Calculations on vacancy-ordered double perovskite Rb2HfCl6 in Fm-3m with GGA-PBEsol yield a VRH Poisson's ratio of 0.268, an isotropic aggregate V_P of 2.639 km s⁻¹, a polycrystalline transverse sound velocity of 1.486 km s⁻¹ and a Debye temperature from elastic constants of 162.2 K.

With LAK, we obtain for cubic HfPbO3 a VRH Poisson's ratio of 0.272, an isotropic aggregate V_P of 5.486 km s⁻¹, a polycrystalline transverse sound velocity of 3.070 km s⁻¹ and a Debye temperature from elastic constants of 419.6 K.

Calculations on Ba2OsGaO6 in Fm-3m with r²SCAN (remark: not the ground state) yield a VRH Poisson's ratio of 0.279, an isotropic aggregate V_P of 5.991 km s⁻¹, a polycrystalline transverse sound velocity of 3.319 km s⁻¹ and a Debye temperature from elastic constants of 470.5 K.

Calculations on GaAs in Pa-3, No. 205 (on the lattice of InAs) with GGA-PBEsol (remark: doubtful) yield a VRH Poisson's ratio of 0.035. Measurements on unstrained GaAs (F-43m) find a Poisson's ratio of 0.244 (isotropic average of measured elastic constants).

With GGA-PBEsol, we obtain for zinc blende TiC in F-43m, No. 216 a VRH Poisson's ratio of 0.408, an isotropic aggregate V_P of 7.521 km s⁻¹, a polycrystalline transverse sound velocity of 2.962 km s⁻¹ and a Debye temperature from elastic constants of 426.5 K. When TiC (Fm-3m) is measured, the longitudinal speed of sound is 10.12 km/s (ceramic, ultrasonic pulse-echo), the transverse speed of sound is 6.1 km/s (ceramic, 96% dense, pulse-echo ultrasonic) and the Debye temperature is 929 K (300 K). When TiC (phase not stated) is measured, the Poisson's ratio is 0.19 (near-stoichiometric).

Calculations on Al2GaAs2Sb in P3m1, No. 156 (on the lattice of GaAl2P2Sb) with LDA yield a VRH Poisson's ratio of 0.322, an isotropic aggregate V_P of 5.360 km s⁻¹, a polycrystalline transverse sound velocity of 2.744 km s⁻¹ and a Debye temperature from elastic constants of 323.4 K.

Calculations on ordered Cd0.75Zn0.25S in P-43m, No. 215 (on the lattice of Cd3ZnSe4) with GGA-PBEsol yield a VRH Poisson's ratio of 0.231, an isotropic aggregate V_P of 3.881 km s⁻¹, a polycrystalline transverse sound velocity of 2.296 km s⁻¹ and a Debye temperature from elastic constants of 253.6 K.

With GGA-PBE, we obtain for AuCu3-type Sn3Y a VRH Poisson's ratio of 0.373, an isotropic aggregate V_P of 3.240 km s⁻¹, a polycrystalline transverse sound velocity of 1.458 km s⁻¹ and a Debye temperature from elastic constants of 163.7 K. Experiment gives it a Debye temperature of 210 K (calorimetric).